Computed values

[PBEsol+D3(BJ)] trigonal ordered Mg0.5Zn0.5S0.75Te0.25 (P3m1, no. 156), neutral Mg vacancy (next to 1 S and 3 Te), vs. pure elements, 32 atoms/cell: formation energy = 1.9 eV
[HISS] monoclinic Lu2Si2O7 (P2_1/c, no. 14), (010) face, 10.6 Å thin film: computed bandgap = 6.5 eV; vs expt.: bulk Lu2Si2O7 (C2/m): optical gap = 7.15 eV (10 K, exciton peak in synchrotron VUV luminescence excitation)
[PBEsol] Co4PdNi (P-6m2), (11-20) surface, 3.8 Å film: work function Φ = 4.7 eV
[TM] rhombohedral ordered GeHf0.5Ti0.5O3 (R3m, no. 160), (11-20) face, 11.2 Å thin film (remark: doubtful: it includes the strain energy of another functional's geometry): E_surf = 1.0 J m⁻²